C4H4Cl2HgN2O (P21/c): theory against experiment

### Volume
| source | value | notes |
|---|---|---|
| expt. | 13.60 Å³/atom | 295 K, diffraction |
| rVV10 | 13.19 Å³/atom | calculated |
| HSE06+D3 | 13.76 Å³/atom | calculated |
| r2SCAN+D3(BJ) | 13.08 Å³/atom | calculated |
| PET-OMat-S+D3(BJ) (machine-learned potential) | 13.48 Å³/atom | calculated |